Calculated properties

Compound, Symmetry, Case, Functional, Remark, Result, observed
monoclinic PbGe₃Se₄, No. 6, -, phonons at Γ and the response to a field (r2SCAN+rVV10), -, ε_static as supplied to AMSET 27.7; effective PO phonon energy ħω_PO 18 meV, -
rhombohedral Ti₄LaSe₈, No. 166, -, r2SCAN, -, atomic volume 25.1 Å³ per atom, -
LaPdSi2, Cmcm, (131) surface, r2SCAN, -, surface energy σ 1.11 J m⁻², -
monoclinic Zr₅HfN₆, No. 12, -, r2SCAN, -, "energy width ΔE of the transparent range above the lowest plasmon resonance 0.16 eV; bandwidth of hyperbolic dispersion 0.00 eV; C* 8; lightness L* 97; CIELAB a* -2; b* color value (+ yellow, − blue) 8", -
trigonal Al₂TbGe₂, No. 164, -, r2SCAN+rVV10, -, atomic volume 20.5 Å³ per atom, volume = 20.72 Å³/atom (diffraction)
orthorhombic CdMg₂Se₃, No. 36, "wavelength: 470, thickness: 500, diameter: 20, bias: 1.2, gap: HSE06, bands: semilocal", "a photodiode's simulation (drift-diffusion, with HSE06's gap and AMSET on r2SCAN's bands)", "for evenly absorbed light, since the calculation absorbs none", photodiode cut-off frequency 8.11 GHz; photocurrent density at saturation 2162.8 A/cm², -
monoclinic NbZnO₃F, No. 11, -, HSE06, -, highest Γ-point phonon frequency without LO–TO splitting (HSE06) 962 cm-1, -
monoclinic Sr₂Ge₃O₈, No. 12, -, "r2SCANh, of the electrons alone, at long wavelengths", -, birefringence magnitude 0.071; optical refractive index 1.813, -